DFT results

FePd₂Au (P4/mmm, tetragonal) by r²SCAN -> energy of formation -0.1 eV per atom
Rb₇NbAs₄ (Pmn2₁, orthorhombic) by r²SCAN+rVV10 -> net moment 0.0 μB per atom
VS₂Cl₂ (P1̄, triclinic) by r²SCAN+D4 -> shear modulus 16 GPa, Young's modulus 39 GPa
L12 Ni₃In by r²SCAN -> volume 13 Å³ per atom
Ta₁₂Al₈ON₃ (R32, rhombohedral), spin-unpolarized by r²SCAN -> volume 14 Å³ per atom
Mg₂PtSi (P6₃/mmc, hexagonal) by r²SCAN -> volume 17 Å³ per atom [expt.: volume = 16.73 Å³/atom (diffraction)]
pseudobrookite-type Al₂TiO₅, (011) face by r²SCAN -> ionization potential 7.2 eV
LiPt₂ (Fd3̄m, cubic), (331) face by r²SCAN -> surface energy 1.5 J/m²
MgIn₈Ga₁₆Al₆PoO₄₈ (C2, monoclinic) by HSEsol -> calculated band gap 3.4 eV
AgCu₃In₄Te₈ (P1, triclinic), fluorine in an interstitial position by a hydrogen-like model (on r²SCAN+rVV10's band mass) (remark: a hydrogen-like estimate) -> defect's acceptor level, above the valence-band top 0.04 eV, defect's deepest level, from the nearer band edge 0.04 eV
LiSr2Ge2 (P4/mbm), (201) surface by RPBE -> adsorption energy of N by RPBE -0.45 eV
KLiTe (P4/nmm) by r²SCAN -> net moment 0.0 μB per atom
Ta7Co6 (R-3m), compare: mixture by RPBE -> volume in RPBE 14.63 Å³ per atom, formation energy in RPBE -0.243 eV per atom, largest moment on an atom in RPBE 0.00 μB
Cu₂ZnSiTeSe₃ (Cm, monoclinic), (010) face by r²SCAN+rVV10 -> surface energy 0.7 J/m²
SrSiN₂ (P2₁/c, monoclinic) by HSE -> calculated least direct gap 4.37 eV, density 4.34 g/cm³, energy above competing phases -86 meV/atom [expt.: optical gap = 4.2 eV (roughly, at an unstated temperature)]
Sr₇Pb₃N₂ (Cmmm, orthorhombic) by r²SCAN -> density 5.90 g/cm³, energy above competing phases -32 meV/atom, cohesive energy 3.34 eV/atom, states at Fermi level 0.13 per eV per atom
La₃Pd₂Cu₃ (P6̄2m, hexagonal), (213̄1) face by r²SCAN -> surface energy 0.9 J/m²
HoCrO₃ (Pnma, orthorhombic) by HSE (remark: 4f levels left out) -> calculated band gap 4.4 eV [expt.: optical gap = 3.29 eV (from a Tauc plot for direct transitions, at an unstated temperature, by diffuse reflectance, on a powder)]
LaVO4 (P21/c) by r²SCAN -> electronic permittivity by r2SCAN 4.20
LaTl₂Bi₂ (Cmcm, orthorhombic) by r²SCAN+rVV10 -> volume 32 Å³ per atom
Ca₇GaIr₁₆O₄₈ (Cm, monoclinic), (12̄1) face by r²SCAN -> surface energy 0.9 J/m²
TiZn (Fd-3m), (311) surface by r²SCAN -> surface energy 1.8 J/m²
Zn₃₅FeO₃₆ (P3m1, trigonal) by HSE -> calculated band gap 0.0 eV
OsMo7Se16 (P1) by r²SCAN+rVV10 -> energy of formation -0.6 eV per atom
BaGa₂Se₄ (Cccm, orthorhombic) by DD-r²SCANH with spin-orbit coupling -> excess of the least direct gap over the band gap by DD-r2SCANH 0.24 eV
Rb₂HgGeTe₄ (I4̄2m, tetragonal) by HSE -> calculated band gap 1.1 eV
Ti₂SnO₆ (P3̄1m, trigonal), neutral oxygen monovacancy, O-rich by r²SCAN -> defect formation energy 4.2 eV
ThFeCo₄ (P6̄m2, hexagonal), (112̄1) face by r²SCAN -> work function 3.8 eV
GdGaAl (P6̄m2, hexagonal) by r²SCAN -> density 6.45 g/cm³, energy above competing phases 27 meV/atom, cohesive energy 4.11 eV/atom, states at Fermi level 0.41 per eV per atom
MnF₃ (R3̄c, rhombohedral) by r²SCAN -> volume 14 Å³ per atom [expt.: MnF3 (C2/c): volume = 12.55 Å³/atom (diffraction)]
BaPt3Au2 (P6/mmm) by r²SCAN -> net moment 0.0 μB per atom
L-SbOF by r²SCAN+rVV10 -> depth of the self-trapped hole's level 1.28 eV, hole self-trapping energy 0.212 eV